DFT results

Crystal & Space group & Case & Theory & Result & measured \\
\hline
Ag$_8$PtIn$_7$Te$_8$Se$_8$ & No. 1 & - & r2SCAN+rVV10 & magnetic moment per atom 0.0 μB/atom & - \\
CuGeAsTe(010) slab & No. 29 & - & r2SCAN+rVV10 & valence band maximum below the vacuum level 4.5 eV & - \\
CaNi$_4$O$_8$(01$\bar{1}$8) slab & No. 166 & - & DFT-r2SCAN & valence band maximum below the vacuum level 5.5 eV & - \\
LaTh$_{31}$ & No. 221 & - & DFT-r2SCAN & magnetic moment per atom 0.0 μB/atom & - \\
In4Sb2S9 & P21/m & (101) surface & HSE06, as a correction to r2SCAN+rVV10 & ionisation energy calculated with HSE06 5.68 eV; EA (HSE06, most stable surface) 3.47 eV & - \\
perovskite lanthanum rhodate & - & - & DFT-r2SCAN & atomic volume 13 Å³/atom & volume 12.43 Å³/atom (294 K, diffraction) \\
Nd$_3$Cu$_4$Sn$_4$ & No. 71 & - & DFT-r2SCAN & calculated density 8.05 g/cm³; ΔE vs. competing phases -20 meV/atom; DOS(E$_F$) 0.21 per eV per atom & - \\
Bi2Si2O7 & P21/c & - & DFT-r2SCAN & calculated density 6.35 g/cm³; ΔE vs. competing phases 41 meV/atom; energy of cohesion 5.30 eV per atom & - \\
SnO & Pmn21 & - & r2SCAN+rVV10 & calculated E$_g$ 1.7 eV & SnO (P4/nmm): band gap 0.7 eV \\
In$_{31}$RhTe$_{16}$S$_{32}$ & No. 1 & - & r2SCAN+rVV10 & K$_0$ 20 GPa & - \\
CaB$_2$C$_6$ & No. 42 & - & r2SCAN+rVV10 & K$_0$ 141 GPa & - \\
LaZnC & No. 12 & compare: mixture & LDA against the same mixture relaxed again & E(compound) − E(competing-phase mixture) in DFT-LDA 19 meV/atom & - \\